DFT results

## cubic TiSrO$_3$ (No. 221), Sb$_{\mathrm{Ti}}$, 1 in 7
PBEsol results
computed max. energy gap near E$_F$: 2.320 eV
computed energy separation between the highest filled and lowest empty states: 0.000 eV
measured: undoped TiSrO3 (Pm-3m): band gap = 3.24 eV (powder, diffuse reflectance)